Formula & Symmetry & System & Theory & Remark & Result & measured \\
\hline
Ca$_{4}$IrO$_{6}$ & R$\bar{3}$c, rhombohedral & Ag dopant on an Ir site, 1 out of 4 & r2SCAN & - & lattice constant a 9.392 Å; lattice constant c 11.15 Å; mean distance from the doped site to its 6 nearest neighbours 2.191 Å; change in volume per atom 1.605 % & - \\
VCu & Pmma, orthorhombic & - & r2SCAN & - & lattice constant a 4.244 Å; lattice constant b 2.449 Å; lattice constant c 4.733 Å; density 7.728 g/cm³; mean distance to the nearest neighbour 2.449 Å; mean distance from Cu to its 12 nearest neighbours 2.595 Å & - \\
Sr$_{2}$PtSn$_{6}$ & P$\bar{3}$m1, trigonal & - & r2SCAN & - & lattice constant a 6.808 Å; lattice constant c 6.050 Å; density 7.403 g/cm³; mean distance to the nearest neighbour 2.913 Å; shortest distance between two atoms 2.758 Å & - \\
1T-SiTe$_{2}$ & - & Nb dopant on a Si site, 1 out of 18 & r²SCAN+D3(BJ) & - & lattice constant a 3.792 Å; lattice constant c 6.744 Å; mean distance from the doped site to its 6 nearest neighbours 2.766 Å; change in volume per atom 0.616 % & - \\
V$_{4}$WRu & P4/mmm, tetragonal & - & r2SCAN & - & lattice constant a 3.000 Å; lattice constant c 9.073 Å; density 9.939 g/cm³; mean distance to the nearest neighbour 2.597 Å; shortest distance between two atoms 2.590 Å & - \\
SrMgZn & P$\bar{6}$m2, hexagonal & Al dopant on a Zn site, 1 out of 12 & r2SCAN & - & lattice constant a 4.864 Å; lattice constant c 4.295 Å; mean distance from the doped site to its 3 nearest neighbours 2.819 Å; change in volume per atom 0.081 % & - \\
WTlOBr4 & P-1 & P substituting for O, 1 in 4 & r²SCAN+rVV10 & - & lattice constant a 4.017 Å; lattice constant b 6.788 Å; lattice constant c 7.562 Å; mean distance from the doped site to its 2 nearest neighbours 2.218 Å; change in volume per atom 3.466 % & - \\
Sr$_{4}$AuZn$_{3}$ & Pmm2, orthorhombic & Ni dopant on an Au site, 1 out of 4 & r2SCAN & - & lattice constant a 4.538 Å; lattice constant b 4.597 Å; lattice constant c 11.74 Å; mean distance from the doped site to its 2 nearest neighbours 2.420 Å; change in volume per atom -0.754 % & - \\
A15 V$_{3}$Sb & - & Ga dopant on a Sb site, 1 out of 8 & r2SCAN & - & lattice constant a 4.890 Å; mean distance from the doped site to its 12 nearest neighbours 2.678 Å; change in volume per atom -0.926 % & - \\
alpha-Cu$_{2}$As$_{2}$O$_{7}$ & - & Cl dopant on an O site (site 1 of 4), 1 out of 28 & r2SCAN & not the ground state & lattice constant a 7.625 Å; lattice constant b 8.232 Å; lattice constant c 9.901 Å; mean distance from the doped site to its 2 nearest neighbours 2.318 Å; change in volume per atom 4.707 % & - \\
TaS4 & C2/c & Sb substituting for S (site 4 of 4), 3.12% Sb & r²SCAN+D3(BJ) & - & lattice constant a 13.25 Å; lattice constant b 10.56 Å; lattice constant c 7.001 Å; mean distance from the doped site to its nearest neighbour 2.466 Å; change in volume per atom 1.361 % & - \\
ScHf$_{3}$Zr$_{2}$ & P$\bar{6}$2m, hexagonal & - & r2SCAN & - & lattice constant a 5.592 Å; lattice constant c 5.079 Å & - \\
Zr2Ti2Al3 & Cmmm & - & r2SCAN & - & lattice constant a 5.280 Å; lattice constant b 9.146 Å; lattice constant c 5.203 Å; density 4.747 g/cm³; mean distance to the nearest neighbour 2.695 Å; mean distance from Zr to its 15 nearest neighbours 3.130 Å & - \\
Ta$_{4}$W$_{5}$ & I4/mmm, tetragonal & - & r2SCAN & - & lattice constant a 9.673 Å; lattice constant c 3.212 Å & - \\
ZnTe & F$\bar{4}$3m, cubic & Mo dopant on a Zn site, 1 out of 16 & HSE06 & - & lattice constant a 6.150 Å; mean distance from the doped site to its 4 nearest neighbours 2.663 Å; change in volume per atom 0.241 % & - \\
ordered Ba$_{1.5}$Ca$_{0.5}$GeO$_{4}$ & P$\bar{3}$m1, trigonal & H dopant on an O site (2-fold site), 1 out of 16 & HSE06 & - & lattice constant a 5.907 Å; lattice constant c 7.563 Å; mean distance from the doped site to its nearest neighbour 2.010 Å; change in volume per atom 1.144 % & - \\
MnAuO$_{3}$ & P2$_{1}$/m, monoclinic & - & r2SCAN & not the ground state & lattice constant a 4.479 Å; lattice constant b 5.906 Å; lattice constant c 4.932 Å; density 7.695 g/cm³; mean distance to the nearest neighbour 1.944 Å; β of the conventional cell 97.14 ° & - \\
tetragonal SrHfO$_{3}$ & - & Te dopant on a Hf site, x_Te = 25% & HSE06 & doubtful: the cell's symmetry or starting geometry may have kept it from a lower structure & lattice constant a 5.781 Å; lattice constant c 8.360 Å; mean distance from the doped site to its 6 nearest neighbours 2.147 Å; change in volume per atom 2.106 % & - \\
Mn$_{13}$Si$_{3}$ & Pm$\bar{3}$m, cubic & - & PBEsol & - & lattice constant a 5.534 Å & - \\
ordered ZnSn$_{0.5}$Si$_{0.5}$As$_{2}$ & I$\bar{4}$2m, tetragonal & - & r2SCAN & - & lattice constant a 5.702 Å; lattice constant c 11.43 Å & - \\
Ni$_{3}$GaTe$_{2}$ & - & two-dimensional (2D) nanosheet & r2SCAN & - & lattice constant a 3.957 Å; height between the outermost atoms 4.980 Å & - \\
LaPd2F8 & C2/m & Rh substituting for Pd, 1 in 6 & r2SCAN & - & lattice constant a 8.000 Å; lattice constant b 7.825 Å; lattice constant c 5.606 Å; mean distance from the doped site to its 4 nearest neighbours 1.976 Å; change in volume per atom -0.864 % & - \\
Pt$_{2}$NiCu$_{9}$ & P$\bar{3}$m1, trigonal & Pd dopant on a Pt site, 1 out of 6 & PBEsol & - & lattice constant a 5.135 Å; lattice constant c 6.262 Å; mean distance from the doped site to its 12 nearest neighbours 2.575 Å; change in volume per atom -0.145 % & - \\
Gd4RhIn & F-43m & - & PBEsol & - & lattice constant a 13.56 Å & a = 13.707 Å (X-ray diffraction) \\
Ru3Co2Al5 & P2/m & - & r2SCAN & - & lattice constant a 6.528 Å; lattice constant b 2.944 Å; lattice constant c 6.529 Å; density 7.358 g/cm³; mean distance to the nearest neighbour 2.505 Å; β of the conventional cell 90.01 ° & - \\
Y2TiInN & P4/mmm & V substituting for Ti, 16.7% V & r2SCAN & - & lattice constant a 4.917 Å; lattice constant c 4.135 Å; mean distance from the doped site to its 2 nearest neighbours 2.097 Å; change in volume per atom -0.344 % & - \\
CsO$_{4}$Br & I4$_{1}$/amd, tetragonal & - & HSE06 & - & lattice constant a 5.830 Å; lattice constant c 15.01 Å & a = 5.751, c = 14.821 Å (diffraction) \\
YWB4 & Pbam & - & r2SCAN & - & lattice constant a 6.033 Å; lattice constant b 11.65 Å; lattice constant c 3.619 Å & a = 6.03, b = 11.651, c = 3.606 Å (single crystal, single-crystal X-ray diffraction, on the paper's own axes) \\
ordered In$_{0.5}$Al$_{0.5}$Sb & R3m, rhombohedral & Pb dopant on an In site, biaxial ε$_{∥}$ = -1% in (0001) ({111} in cubic indices), 1/7 substitution & PBEsol & - & lattice constant a 4.440 Å; lattice constant c 22.38 Å; mean distance from the doped site to its 4 nearest neighbours 2.909 Å; change in volume per atom 1.375 % & - \\
AgGeSeS$_{2}$ & C2/m, monoclinic & - & r²SCAN+D3(BJ) & - & lattice constant a 13.13 Å; lattice constant b 3.537 Å; lattice constant c 9.932 Å; density 4.669 g/cm³; mean distance to the nearest neighbour 2.307 Å; β of the conventional cell 93.38 ° & - \\
LaAgMo2O8 & I-4 & Cu substituting for Ag, 1 in 4 & r2SCAN & - & lattice constant a 5.358 Å; lattice constant c 11.55 Å; mean distance from the doped site to its 8 nearest neighbours 2.557 Å; change in volume per atom -0.829 % & - \\
Y$_{3}$Ru$_{2}$Au & P4/mmm, tetragonal & Li dopant on an Au site, 1 out of 4 & r2SCAN & - & lattice constant a 3.419 Å; lattice constant c 10.68 Å; mean distance from the doped site to its 14 nearest neighbours 3.280 Å; change in volume per atom 0.438 % & - \\